First-principles data

Compound & Symmetry & Case & Functional & Result & experiment \\
\hline
ordered Sn0.1Si0.4Ge0.5 & I-4 & +1.6% uniaxial strain along [001] & r2SCAN meta-GGA & lattice parameter along the a axis 8.892 angstrom; c-axis length 5.746 angstrom; theoretical density 4.343 g cm⁻³; average nearest-neighbor distance 2.429 angstrom; distance from silicon to the closest atom in its first coordination shell 2.404 angstrom; maximum first-shell bond length around silicon 2.428 angstrom & - \\
alpha-Sn & Fd-3m & - & DFT (PBE) & lattice parameter along the a axis 6.653 angstrom; theoretical density 5.355 g cm⁻³; average nearest-neighbor distance 2.881 angstrom & a = 6.504 Å (diamond), density 5.765 g/cm³ (gray tin) \\
V4Co3Ni5Sn4 & P-43m & - & DFT (PBE) & lattice parameter along the a axis 6.023 angstrom; theoretical density 8.731 g cm⁻³; average nearest-neighbor distance 2.579 angstrom & - \\
W2SnMoSe4Te4 & Cm & - & rev-vdW-DF2 & lattice parameter along the a axis 28.35 angstrom; lattice constant b 3.480 angstrom; c-axis length 6.080 angstrom; theoretical density 7.890 g cm⁻³; average nearest-neighbor distance 2.654 angstrom; lattice parameter β (conventional cell) 98.72 degrees & - \\
Ba2CoSi3 & Fddd & - & DFT (PBE) & lattice parameter along the a axis 8.266 angstrom; lattice constant b 14.33 angstrom; c-axis length 20.20 angstrom & - \\
In3Al2P3As2 & Cm & -0.75% biaxial strain in the (001) plane & DFT (PBEsol) & lattice parameter along the a axis 13.49 angstrom; lattice constant b 4.057 angstrom; c-axis length 10.05 angstrom; theoretical density 4.431 g cm⁻³; average nearest-neighbor distance 2.437 angstrom; distance from aluminum to the closest atom in its first coordination shell 2.355 angstrom & - \\
MnTiO3 & R3c & - & DFT (PBEsol) & lattice parameter along the a axis 5.103 angstrom; c-axis length 13.83 angstrom; theoretical density 4.819 g cm⁻³; average nearest-neighbor distance 1.913 angstrom & a = 5.205, c = 13.699 Å (II, 298 K), density 4.68 g/cm³ (LiNbO3 structure (MnTiO3-II)) \\
Fe3CoNi2 & Pmmm & at 2.5 GPa & DFT (PBE) & lattice parameter along the a axis 2.506 angstrom; lattice constant b 3.534 angstrom; c-axis length 7.579 angstrom; theoretical density 8.507 g cm⁻³; average nearest-neighbor distance 2.506 angstrom; distance from cobalt to the closest atom in its first coordination shell 2.506 angstrom & - \\
WMo3Te8 & Pmm2 & - & rev-vdW-DF2 & lattice parameter along the a axis 3.535 angstrom; lattice constant b 14.07 angstrom; c-axis length 6.124 angstrom; theoretical density 8.136 g cm⁻³; average nearest-neighbor distance 2.732 angstrom; distance from tellurium to the closest atom in its first coordination shell 2.731 angstrom & - \\
CdHgZn2S4 & P3m1 & -3% biaxial strain in the (0001) plane & DFT (PBE) & lattice parameter along the a axis 3.894 angstrom; c-axis length 13.61 angstrom; theoretical density 5.314 g cm⁻³; average nearest-neighbor distance 2.413 angstrom; distance from cadmium to the closest atom in its first coordination shell 2.506 angstrom; maximum first-shell bond length around cadmium 2.527 angstrom & - \\
Sc6MgCdC2 & Fm-3m & - & DFT (PBEsol) & lattice parameter along the a axis 9.079 angstrom; theoretical density 3.820 g cm⁻³; average nearest-neighbor distance 2.458 angstrom; distance from carbon to the closest atom in its first coordination shell 2.270 angstrom; maximum first-shell bond length around carbon 2.270 angstrom & - \\
ZrWSn2S4 & P-6m2 & +0.75% biaxial strain in the (0001) plane & rev-vdW-DF2 & lattice parameter along the a axis 3.369 angstrom; c-axis length 18.19 angstrom; theoretical density 5.951 g cm⁻³; average nearest-neighbor distance 2.531 angstrom; distance from zirconium to the closest atom in its first coordination shell 2.554 angstrom; maximum first-shell bond length around zirconium 2.554 angstrom & - \\
Ba3CdTa2O9 & P-3m1 & +0.75% biaxial strain in the (0001) plane & DFT (PBE) & lattice parameter along the a axis 5.995 angstrom; c-axis length 7.316 angstrom; theoretical density 7.513 g cm⁻³; average nearest-neighbor distance 2.206 angstrom; distance from barium to the closest atom in its first coordination shell 2.944 angstrom; maximum first-shell bond length around barium 3.034 angstrom & unstrained Ba3CdTa2O9 (P-3m1): a = 5.871, c = 7.242 Å (powder XRD) \\
TaNbO5 & P2/m & - & r2SCAN meta-GGA & lattice parameter along the a axis 6.219 angstrom; lattice constant b 3.787 angstrom; c-axis length 7.341 angstrom; theoretical density 6.797 g cm⁻³; average nearest-neighbor distance 1.952 angstrom; lattice parameter β (conventional cell) 90.42 degrees & - \\
Li2SbNbO6 & R-3 & +1.5% uniaxial strain along [0001] & DFT (PBEsol) & lattice parameter along the a axis 5.125 angstrom; c-axis length 13.94 angstrom; theoretical density 5.099 g cm⁻³; average nearest-neighbor distance 1.973 angstrom; distance from lithium to the closest atom in its first coordination shell 1.970 angstrom; maximum first-shell bond length around lithium 1.970 angstrom & - \\
W2MoO9 & Cmmm & - & r2SCAN meta-GGA & lattice parameter along the a axis 7.405 angstrom; lattice constant b 12.80 angstrom; c-axis length 3.804 angstrom; theoretical density 5.598 g cm⁻³; average nearest-neighbor distance 1.902 angstrom & - \\